First-principles data

- Co6MoW (space group P-6m2), (11-20) biaxial strain, ε = +1.6%: EAM (force field) mean atomic volume 12 Å^3/atom
- BiCu (space group P63/mmc): PBE mean atomic volume 22 Å^3/atom
- TaNbS5 (space group I4mm): PBE mean atomic volume 34 Å^3/atom
- C15 V2Ta, (001) biaxial strain, ε = +1.2%: PET-OMAD-S (machine-learned potential) mean atomic volume 15 Å^3/atom; vs experimental value: unstrained V2Ta (Fd-3m): volume = 15.29 Å³/atom (diffraction)
- BaMnF5 (space group P212121): PBE+U mean atomic volume 16 Å^3/atom; vs experimental value: volume = 14.30 Å³/atom (diffraction)
- In7As6Sb (space group I-4m2): PBEsol mean atomic volume 29 Å^3/atom
- SnSiO4 (space group Cmmm), (100) biaxial strain, ε = -1.6%: rigid-ion Morse (force field) mean atomic volume 10 Å^3/atom
- MnHgTe2 (space group Pmmm): PET-OMat-S (machine-learned potential) mean atomic volume 27 Å^3/atom